Computed values

## Ir$_{5}$CuAl$_{4}$ [P4/mmm]
PBEsol results
volume: 13.3 Å³ per atom

## C6H6BIO2 [P-1], at 1 GPa
HSE06+D3 results
volume: 11.1 Å³ per atom
lab value: C6H6BIO2 (P-1) at ambient pressure: volume 12.37 Å³/atom (193 K, diffraction)

## Ni$_{5}$IrGe$_{3}$ [Amm2]
HISS results
volume: 11.8 Å³ per atom

## Mg$_{2}$Cd$_{3}$ZnS$_{6}$ [P2/m]
PBEsol results
volume: 18.4 Å³ per atom

## Ge$_{7}$Si$_{2}$C [R3m], at a pressure of 6 GPa
PBEsol results
volume: 18.6 Å³ per atom

## Lu2ZnNi2 [Immm], -1.5% uniaxial strain along [100]
HISS results
volume: 17.4 Å³ per atom

## Pt5CuP [P4/mmm], -0.75% biaxial strain in the (001) plane
PET-MAD-S 1.6 (machine-learned potential) results
volume: 14.7 Å³ per atom

## cadmium oxide (CdO) [Pm-3m]
vdW-DF-cx results
volume: 12.1 Å³ per atom
lab value: CdO (Fm-3m): volume 12.95 Å³/atom (diffraction)